Calculations on a neutral sulfur-site vacancy (site 2 of 4) in ordered Hf<sub>0.75</sub>Zr<sub>0.25</sub>S<sub>2</sub> in P-3m1 (36-atom supercell, referenced to the pure elements) with PBE (remark: doubtful: it includes the strain energy of another functional's geometry) yield a defect formation enthalpy ΔH<sub>f</sub> of 3.11 eV.
Calculations on ordered In<sub>0.5</sub>Ga<sub>0.5</sub>N(010) surface in Cm (5.0 Å thick film) with PET-OMat-S (machine-learned potential) yield an E<sub>surf</sub> of 1.40 J/m².
Calculations on a neutral Sn vacancy (site 3 of 4) in Sn2GeSi5 in Cm (48-atom cell) with PBE (remark: doubtful) yield a total magnetic moment per cell of 0.356 Bohr magnetons and a max. atomic spin moment m<sub>s</sub> of 0.022 Bohr magnetons.
Calculations on RbO<sub>3</sub>Cl(11-20) surface in R3m (12.1 Å thick film) with PBEsol yield a theoretical electronic band gap of 4.70 eV.
When SnO2 (P42/mnm) is measured, the band gap is 3.7 eV (n-type). With PBEsol, we obtain for a neutral oxygen-site vacancy in rutile SnO<sub>2</sub> in P4<sub>2</sub>/mnm ((001)-oriented, in-plane biaxial strain of +2%, supercell size 24 atoms) a theoretical maximum bandgap in the neighbourhood of the Fermi energy of 1.025 eV and a theoretical HOMO-LUMO gap of 1.025 eV.
With RPBE, we obtain for a neutral oxygen-site vacancy (next to 2 Ge and 1 Sn) in ordered Sn<sub>0.5</sub>Ge<sub>0.5</sub>O<sub>2</sub> in Cmmm (24-atom supercell, referenced to the pure elements) (remark: doubtful: it includes the strain energy of another functional's geometry) a defect formation enthalpy ΔH<sub>f</sub> of 3.08 eV.
With PBE+D3(BJ), we obtain for a 2D form of Hf<sub>2</sub>TiSe<sub>3</sub>Te<sub>3</sub> in Cm (number of layers: 1) an average nearest-neighbor distance of 2.681 Å, a thickness d from the bottommost to the topmost atom of 3.573 Å, an a of 3.704 Å and a unit-cell edge length b of 19.61 Å.
Calculations on germanium incorporated on the phosphorus sublattice in TlInP<sub>2</sub>S<sub>7</sub> in C2 (25% Ge doping) with PBE yield a theoretical maximum bandgap in the neighbourhood of the Fermi energy of 1.044 eV and a theoretical HOMO-LUMO gap of 0.503 eV.
Calculations on OsSbSe(010) surface in P2<sub>1</sub>/c (9.5 Å thick film) with PBEsol yield an E<sub>surf</sub> of 1.31 J/m².
With PBE+D3, we obtain for Ga<sub>2</sub>CO(11-20) surface in P3m1 (9.9 Å thick film) (remark: doubtful: it includes the strain energy of another functional's geometry) an E<sub>surf</sub> of 1.51 J/m².
With LDA, we obtain for Sn<sub>3</sub>PbSe<sub>4</sub> in Pm-3m (remark: doubtful: it includes the strain energy of another functional's geometry) an excess enthalpy over a mechanical mixture of Fm-3m PbSe and Fm-3m SnSe of 2.533 meV/atom.
Calculations on a slab model of the (110) surface of PbS (ca. 8 Å thick, outermost lead exchanged for zinc) with rev-vdW-DF2 yield an electron affinity χ of 5.32 eV.
With r2SCAN+D3(BJ), we obtain for arsenic incorporated on the sulfur sublattice (site 1 of 2) in ordered InSe<sub>0.5</sub>S<sub>0.5</sub> in R3m (substitution level 1/8) an a of 3.986 Å, a length of lattice vector c of 48.82 Å, a doped-site bond distance d<sub>avg</sub>, averaged over the 3 nearest neighbours of 2.579 Å and a volume change per atom of 0.222 %.
In experiments on MgO (Fm-3m), the electron affinity is 1 eV. With HSE06, we obtain for wurtzite MgO(10-10) surface in P6<sub>3</sub>mc (17.2 Å thick film) an electron affinity χ of 2.15 eV.
With PBEsol, we obtain for the (001) surface of CrB in Cmcm (4.4 Å film) (remark: doubtful: it includes the strain energy of another functional's geometry) an E<sub>surf</sub> of 4.36 J/m².
Calculations on VMo<sub>4</sub>(010) surface in Fmmm (8.9 Å thick film) with vdW-DF-cx yield a WF of 4.36 eV.
With LDA, we obtain for body-centered tetragonal In(110) surface (4.9 Å thick film) a DOS within ~0.2 eV of E<sub>F</sub> of 0.670 states/eV per atom.
In experiments on Ge (Fd-3m), the volume is 22.63 Å³/atom (diffraction). Calculations on diamond-cubic Ge in Fd-3m with PBEsol yield a volume per atom of 23.2 A^3/atom.
With PBEsol, we obtain for Na<sub>2</sub>CdSnTe<sub>4</sub> in I-42m a frequency of the lowest Γ-point optical mode (negative values denote imaginary frequencies) of 37.21 cm^-1.
Measurements on HfN (Fm-3m) find a volume of 11.53 Å³/atom (diffraction). With PBE, we obtain for rock salt HfN a volume per atom of 11.8 A^3/atom.
Calculations on ordered LiBr<sub>0.5</sub>Cl<sub>0.5</sub> in P4/mmm with r2SCAN yield a static k value of 38.7.
Calculations on a neutral zirconium-site vacancy (site 1 of 2) in ordered Hf<sub>0.25</sub>Zr<sub>0.5</sub>Ti<sub>0.25</sub>O<sub>2</sub> in Pm (24-atom supercell, referenced to the pure elements) with PBE (remark: doubtful: it includes the strain energy of another functional's geometry) yield a defect formation enthalpy ΔH<sub>f</sub> of 14.00 eV.
Calculations on ordered BiSbSe<sub>1.5</sub>Te<sub>1.5</sub> in Pm with r2SCAN+D3(BJ) (remark: doubtful: the gap is so narrow that the bands may be inverted) yield a directionally averaged hole effective mass (harmonic mean) of 0.116 m_0.
With PBE, we obtain for platinum incorporated on the iron sublattice (8-fold site) in Fe<sub>5</sub>Rh<sub>4</sub>Co in P4/m (10% Pt doping) a total magnetic moment per cell of 39.05 Bohr magnetons and a max. atomic spin moment m<sub>s</sub> of 3.165 Bohr magnetons.